Compound; Symmetry; Case; Method; Remark; Vacuum work function [eV]; experimental value
(100)-oriented Ag₂CuSn surface; P2₁/m, No. 11; 14.6 Å thick film; PBE; -; 4.17; -
(001)-oriented FeB-type YNi surface; -; 5.5 Å thick film; PBE; -; 2.98; -
BiSbSeTe2; -; Sn substituting for Sb in a sheet, 1 in 4; BLYP+D3; doubtful; 4.56; -
YAuPb; -; film, in (110) orientation,, thickness ~10 Å, Hg replacing the outermost Au atoms; PBEsol; -; 4.31; -
(100)-oriented TaNb₃V₂C₆ surface; C2/m, No. 12; 13.8 Å thick film; LDA; -; 4.29; -
(10-10)-oriented Ni₂In₃ surface; P-3m1, No. 164; 7.5 Å thick film; PBE; -; 4.28; -
(111)-oriented fcc gold surface; -; 14.2 Å thick film; r²SCAN+D3(BJ); doubtful; 5.13; work function = 5.31 eV (fcc, (111) face)
(10-11)-oriented LiFe₆Ge₄ surface; R-3m, No. 166; 8.4 Å thick film; r2SCAN; "not the ground state; doubtful"; 3.72; -
(001)-oriented manganese arsenide surface; Pnma, No. 62; 6.0 Å thick film; rev-vdW-DF2; -; 5.04; -
Fe₃Pt; -; film, in (111) orientation,, around 11 Å in thickness; revPBE; -; 4.64; -
1T-TaS2; P-3m1; sheet, 1 layer; r2SCAN; -; 5.11; TaS2 (P-3m1): work function = 5.2 eV
(0001)-oriented Li₃Ga₂ surface; R-3m, No. 166; 4.6 Å thick film; r2SCAN; doubtful; 2.66; -
WMo; Cmmm; (100) surface, 6.3 Å film; PBEsol; -; 4.10; -
(110)-oriented RuNiAl₂ surface; P4/mmm, No. 123; 6.3 Å thick film; r2SCAN; -; 4.84; -
SnSeTe; P3m1, No. 156; 2D form, 4 monolayers; PBE+D3(BJ); doubtful; 5.00; -
Ge₃C; -; film, in (11-20) orientation,, thickness ~7 Å, Sn replacing the outermost Ge atoms; PW91; -; 3.99; -
(100)-oriented GeSi₂C₂Sn surface; I-4m2, No. 119; 5.2 Å thick film; WC; -; 4.94; -
(100)-oriented FeNiB₂ surface; Pmn2₁, No. 31; 4.6 Å thick film; r2SCAN; doubtful; 5.12; -
(11-20)-oriented ZrMoN₂ surface; P-6m2, No. 187; 8.9 Å thick film; PBEsol; -; 3.77; -
Pt2GeSi; Pmn21; (100) surface, 3.7 Å film; PBE; -; 4.84; -
CuZn; -; (110) film, about 8 Å thick, with Ni for the outermost Cu; LDA; -; 4.90; -
CrB4; Pnnm; (010) surface, 5.4 Å film; LDA; -; 6.05; -
(010)-oriented MoGeSi surface; Cmmm, No. 65; 4.0 Å thick film; PBEsol; -; 4.45; -
(100)-oriented FeB-type titanium monosilicide surface; Pnma, No. 62; 13.1 Å thick film; LDA; -; 3.15; -
(110)-oriented fcc copper surface; -; 5.1 Å thick film; AM05; -; 4.45; work function = 4.48 eV (fcc, single crystal, (110) face, photoemission)
(110)-oriented Fe₅CoNi₄ surface; P2/m, No. 10; 8.5 Å thick film; WC; -; 4.17; -
(001)-oriented Ta₂VSi₆ surface; C222, No. 21; 13.0 Å thick film; PBEsol; -; 4.05; -
(010)-oriented ScNbSi₂ surface; Pmc2₁, No. 26; 10.4 Å thick film; PBE; -; 3.71; -
carbon; R-3m, No. 166; 2D form, 2 monolayers; LDA; doubtful; 4.57; C (graphene): work function = 4.5 eV (monolayer, undoped)
Cu3Sn; Pmmn; (100) surface, 4.3 Å film; PBE; -; 4.48; -
Re₃Co; -; film, in (10-10) orientation,, around 9 Å in thickness; r2SCAN; -; 4.72; -
Mo; Im-3m; (110) surface, 11.1 Å film; r²SCAN+D3(BJ)-ATM; -; 4.52; work function = 4.95 eV ((110) face)